AuPb2Sn (space group I-42m, tetragonal) by r²SCAN+rVV10 => modulus of elasticity in shear 15 GPa, Young's modulus (Y) 42 GPa
BaAg2SnS4 (space group I222) by r²SCAN+rVV10 => theoretical density 5.04 g/cm^3, E_compound − E_competing phases -31 meV atom⁻¹, cohesive energy (E_coh) 3.97 eV/atom; vs measured: density 4.99 g/cm³ (orthorhombic, single crystal, X-ray density)
Li5YS4 (space group C2/m) by r²SCAN+rVV10, from the elastic constants => polycrystalline longitudinal sound velocity 6.33 km/s, transverse elastic wave velocity v_t of the polycrystalline material 3.76 km/s, θ_D from the elastic constants C_ij 479 K
SrGa4 (space group I4/mmm) by r2SCAN => atomic volume 21 Å³/atom; vs measured: volume 21.22 Å³/atom (120 K, diffraction)
Mg8N6Zn (space group P63/mcm, hexagonal) by AMSET without the carriers' screening of phonons (r²SCAN's bands fitted to HSE06's, with spin-orbit coupling) => hole mobility at 900 K (AMSET) 1 cm² V⁻¹ s⁻¹, AMSET-calculated p-type power factor maximized over carrier concentration at 900 K 6.5 μW/(cm K²), Seebeck coefficient calculated with AMSET at 900 K and a hole concentration of 10¹⁹ cm⁻³ 573 μV K⁻¹, figure of merit zT at 900 K and optimal hole doping, using an assumed value of κ_l 0.47, AMSET hole mobility along the second-best axis at 900 K 2 cm² V⁻¹ s⁻¹, intrinsic hole–polar-phonon scattering rate at 900 K 629.7 per ps
cubic spinel zinc gallate, temperature: 300 by Boltzmann equation in PET-MAD, on a structure that the potential relaxed and DFT didn't => relative coherence contribution to the lattice thermal conductivity at 300 K (BTE, machine-learned potential) 3.77 %, 4ph share of the total scattering rate of heat-carrying phonons at 300 K (phonon BTE with an ML potential) 5.8 %, phonon mean free path at 50% cumulative lattice thermal conductivity at 300 K (BTE, machine-learning potential) 106.8 nm, aa component of the lattice thermal conductivity tensor at 300 K (phonon Boltzmann equation, ML interatomic potential) 20.56 W/m-K, κ_L along b at 300 K (BTE, MLIP) 20.56 W/m-K, MLIP-based BTE lattice thermal conductivity along c at 300 K 20.56 W/m-K; vs measured: thermal conductivity 22.1 W/(m K) (spinel, single crystal, 298 K), thermal conductivity 22.9 W/(m K) (single crystal, 295 K, 2-omega method)
bismuth tantalate (space group Pnna, orthorhombic) by HSE06 => calculated direct band gap 4.47 eV; vs measured: BiTaO4 (P-1): band gap 2.77 eV (powder, UV-visible diffuse reflectance)
Mg4N4Ti (space group Cmcm, orthorhombic) by HSE06 => calculated direct band gap 3.12 eV
O9SrTa7 (space group P4/mmm, tetragonal) by r2SCAN => theoretical density 11.60 g/cm^3, E_compound − E_competing phases 34 meV atom⁻¹, cohesive energy (E_coh) 7.37 eV/atom, density of states at the Fermi level 0.18 per eV per atom
Ga2AlN3 (space group Cmc21) by r2SCAN => ΔE_f -1.0 eV/atom
CdMgTe2 (space group P-4m2, tetragonal) by r²SCAN+rVV10 with independent particles and HSE06's gap, at 589 nm => double refraction at 589 nm (if that is longer than the direct-gap wavelength) 0.008, real part of the refractive index at 589 nm (provided the direct gap exceeds the photon energy) 2.69
Zr2SeS2 (space group C2/m), wavelength: 555, thickness: 200 by PBEsol, from the optical spectrum => intraband plasma frequency 3.91 eV
Ga2Ru (space group Fddd, orthorhombic) by r²SCAN+rVV10 => lattice thermal conductivity along the a axis at 300 K from the Boltzmann transport equation with r2SCAN 7.00 W/m-K, phonon thermal conductivity along b at 300 K from r²SCAN Boltzmann transport calculations 6.74 W/m-K, c-axis phonon thermal conductivity κ_ph at T = 300 K (Boltzmann transport equation, r²SCAN meta-GGA) 11.33 W/m-K, phonon MFP at 50% of cumulative κ_L at 300 K from the Boltzmann transport equation with r2SCAN 21.7 nm, r2SCAN-BTE orientationally averaged lattice thermal conductivity at 300 K in the isotopically pure limit 8.62 W/m-K, four-phonon contribution to the total scattering rate of heat-carrying phonons at 300 K (BTE, r2SCAN) 7.2 %; vs measured: thermal conductivity 7 W/(m K) (polycrystal, 95% dense, 295 K, laser flash)
Be3N2 (space group P63/mmc) by r2SCAN => N EFG V_zz 2.54 10²¹ V/m², nitrogen quadrupole asymmetry parameter 0.00, ¹⁴N nuclear quadrupole coupling constant 1.255 MHz
Co5Ti3 (space group Im-3m, cubic) by r2SCAN => theoretical density 7.22 g/cm^3, E_compound − E_competing phases 64 meV atom⁻¹, cohesive energy (E_coh) 4.95 eV/atom, density of states at the Fermi level 0.65 per eV per atom
LaMoO3 (space group Pnma, orthorhombic), temperature: 300 by Boltzmann equation in the hybrid HSE06 (remark: without scattering by spins) => direction-averaged lattice thermal conductivity κ_lat at 300 K from the HSE06 phonon BTE 5.21 W/m-K, lowest principal lattice thermal conductivity (LTC) at 300 K from an HSE06 phonon BTE calculation 4.85 W/m-K, ratio of largest to smallest principal lattice thermal conductivity at 300 K from the phonon Boltzmann equation at the HSE06 level 1.14
chalcopyrite LiGaTe2 (space group I-42d) by DD-RSH-CAM with spin-orbit coupling => calculated difference between the lowest direct and fundamental band gaps (E_dir − E_g) in DD-RSH-CAM 0.19 eV
Ba2InNa2 (space group P4/mbm, tetragonal) by r2SCAN => net magnetic moment μ 0.0 μB per atom
Ca5Ag3 (space group I4/mcm) by r2SCAN => theoretical density 3.69 g/cm^3, E_compound − E_competing phases -6 meV atom⁻¹, cohesive energy (E_coh) 2.64 eV/atom, density of states at the Fermi level 0.64 per eV per atom
AuGaTeSe (space group Cc) by strained cells' levels (r²SCAN, without spin-orbit coupling) => deformation potential constant E_1 for electrons 1.4 eV
BaMnTe2 (space group Pnma) by r²SCAN+rVV10 => calculated energy band gap 1.7 eV
orthorhombic O5TiY2 by r²SCAN+rVV10 => calculated energy band gap 3.9 eV
Sr2AlO3F (space group P4/nmm) by r2SCAN => incompressibility 118 GPa
Fe2Pd5 (space group I4/mmm) by r2SCAN (remark: the magnetic order is undecided) => site magnetic moment (max.) 3.35 μB, magnetization 0.93 T, modulus of the electron spin polarization P(E_F) 54 %, E(lowest non-FM order) − E(FM) 0.0 meV per magnetic atom
Al3Zn (space group Pm-3m, cubic) by r²SCAN, from the Fermi surface => average unscreened plasma frequency 12.17 eV
CsLiS2Zn (space group I-4m2, tetragonal) by strained cells' levels (r²SCAN, without spin-orbit coupling) => deformation potential constant E_1 for electrons 3.8 eV
V5Ge2B (space group I4/mcm) by r2SCAN => atomic volume 12 Å³/atom
Al2GaN3 (space group Cmc21, orthorhombic), temperature: 300 by HSE06 => HSE06 lattice thermal conductivity κ_lat in the c direction at 300 K from the phonon Boltzmann equation 114.71 W/m-K
N4Sr4Ti (space group P-1, triclinic) by derived from AMSET without the carriers' screening of phonons (r²SCAN's bands fitted to HSE06's, with spin-orbit coupling), and from the phonons' Boltzmann equation (r²SCAN+rVV10) => peak p-type ZT at 600 K with the lattice thermal conductivity scaled from 300 K 0.089
wurtz-stannite AgCd2GaS4, wavelength: 513, thickness: 500, diameter: 20, bias: 1.2, gap: HSE06, bands: semilocal by HSE06, with r²SCAN's spin-orbit correction => calculated bandgap of the photodiode absorber 2.21 eV
BaGa2SiSe6 (space group P1) by r²SCAN+rVV10 => calculated energy band gap 2.5 eV; vs measured: BaGa2SiSe6 (trigonal, R3): band gap 2.88 eV
La2O4 (space group C2/m, monoclinic) by r²SCANh => ΔE_f -3.2 eV/atom